Crystal; Space group; Case; observed; Functional; Remark; Highest zone-center phonon frequency [cm-1]
LaAlSi2O7; No. 5; -; -; MACE-MPA-0+D3(BJ) (machine-learned potential); without LO-TO splitting; 961
Hf2Nb3N5; No. 166; -; -; DFT-PBEsol; without LO-TO splitting; 563
PbOS; P4/nmm; -; -; DFT (LDA); without LO-TO splitting; 536
Pd6GeSi2; No. 174; -; -; PET-MAD-S 1.6 (machine-learned potential); without LO-TO splitting; 357
Cs4CdAsP; No. 160; -; -; DFT-PBEsol; without LO-TO splitting; 328
HfO2; No. 29; -; HfO2 (P21/c): highest zone-centre phonon = 773 cm⁻¹ (Raman scattering); PET-OMat-S (machine-learned potential); without LO-TO splitting; 718
MgSnZn2O4; No. 111; pressure: 12 GPa; -; DFT-PBE; without LO-TO splitting; 532
CsRbPtCl6; No. 216; -; -; DFT (r2SCAN); without LO-TO splitting; 334
hexagonal close-packed Al; -; -; -; DFT-PBE; without LO-TO splitting; 295
AgAu3; Pm-3m; on the lattice of CuAu3; -; PET-OMat-S (machine-learned potential); without LO-TO splitting; 178
TaW4; No. 69; -; -; EAM (force field); without LO-TO splitting; 225
YGaO3; No. 155; lattice fixed to that of YAlO3; -; SevenNet-l3i5+D3(BJ) (machine-learned potential); without LO-TO splitting; 688
CoMoSi4; No. 67; -; -; MACE-MPA-0 (machine-learned potential); without LO-TO splitting; 379
4H-ZnS; -; (0001) in-plane biaxial strain of +0.8%; unstrained ZnS (F-43m): highest zone-centre phonon = 277 cm⁻¹ (Raman scattering at room temperature); PET-OMat-S+D3(BJ) (machine-learned potential); without LO-TO splitting; 343
HgTiPt2; No. 225; -; -; DFT (r2SCAN); without LO-TO splitting; 161
CaB6; No. 221; -; highest zone-centre phonon = 1291 cm⁻¹ (13 K, Raman scattering); PET-MAD-S 1.6 (machine-learned potential); without LO-TO splitting; 1168
MgZn3O4; Amm2; -1% uniaxial strain along [010]; -; DFT-PBE; without LO-TO splitting; 561
Ru7Co; Im-3m; -; -; GFN1-xTB (tight binding); without LO-TO splitting; 142
zinc-blende BAs; -; +1.12% [001]/[110] shear strain; unstrained BAs (zinc blende, F-43m): highest zone-centre phonon = 698 cm⁻¹ (single crystal, 294 K, Raman spectroscopy); GFN1-xTB (tight binding); without LO-TO splitting; 709
CdZnSSe; No. 156; +2.4% [0001] uniaxial strain; -; PET-OMAD-S (machine-learned potential); without LO-TO splitting; 265
B4Sb3P; No. 215; -; -; DFT-PBEsol; without LO-TO splitting; 667
hcp Ag; P63/mmc; +1.5% biaxial strain in the (0001) plane; -; DFT (r2SCAN); without LO-TO splitting; 165
ZrNCl; -; freestanding sheet, uniaxially strained in-plane by +0.75%, normal to a shortest lattice vector; -; DFT-PBEsol; without LO-TO splitting; 656
LiTaO3; R-3c; -2.25% uniaxial strain along [1-100]; -; SevenNet-l3i5 (machine-learned potential); without LO-TO splitting; 891